DFT results

Q: What does DFT-PBEsol give for InCuSc2O4 [P-6m2, no. 187]?
A: The V/N is 13 A^3/atom.

Task: estimate the DFT-r2SCAN result for Sn5SiC4 [Cm] (at 8 GPa).
Answer: distance from Si to its farthest first-shell neighbor 3.422 Å and ΔV/V -7.835 %

Q: What does DFT-PBEsol give for Ga7N5P2 [I-4m2, no. 119]?
A: The V/N is 14 A^3/atom.

Task: estimate the AM05 result for Mg3La2LuN3O3 [C2/m, no. 12] (remark: doubtful: it includes the strain energy of another functional's geometry).
Answer: formation energy from the elements -2.0 eV per atom

Q: What does DFT-PBEsol give for Ba5Sb2OTe [P4/mmm, no. 123]?
A: The formation energy from the elements is -1.6 eV per atom.

Task: estimate the r²SCAN+D3(BJ) result for ZrMo2O8 [P-3m1, no. 164].
Answer: formation energy from the elements -2.6 eV per atom

Task: estimate the DFT-r2SCAN result for CaCdNb4O12 [C2/m, no. 12] (-1.5% strain along [010], no Poisson relaxation).
Answer: electron effective mass 1.53 m_0

Q: What does DD-RSH-CAM give for Ba3V2O8 [R-3m, no. 166] (uniaxial strain ε = +1% along [1-100])?
A: The theoretical direct gap Eg,dir is 7.242 eV and the median energy of optical excitations is 11.33 eV.
Measurements on unstrained Ba3V2O8 (R-3m) find a band gap of 3.57 eV (powder, UV-vis diffuse reflectance).

Task: estimate the PET-OMat-S (machine-learned potential) result for SiSn [P-4m2, no. 115].
Answer: elastic stiffness c44 33.85 GPa, polycrystalline Poisson's ratio ν (Hill average) 0.271, Vickers hardness (empirical model) 4.320 GPa, polycrystalline longitudinal sound velocity 4.547 km s⁻¹, S-wave velocity of the polycrystalline material 2.550 km s⁻¹ and Debye temperature from elastic constants 279.2 K

Q: What does DFT-r2SCAN give for FeCoSn [P3m1, no. 156]?
A: The net magnetization is 1.1 μB per atom.
In experiments on FeCoSn (P63/mmc), the saturation moment per atom is 0.98 μB (polycrystal, 5 K, SQUID magnetometry).

Task: estimate the DFT-r2SCAN result for Pb5ZnS2Te4 [Cm].
Answer: ⟨dNN⟩ (Pb site, 4-fold coordination) 3.087 Å

Q: What does DFT-r2SCAN give for Al3Co2Cu2 [I4/mmm, no. 139] (pressure: 3 GPa) (remark: doubtful: two programs disagree under PBEsol)?
A: The DOS near EF (about ±0.2 eV) is 0.444 states/eV per atom.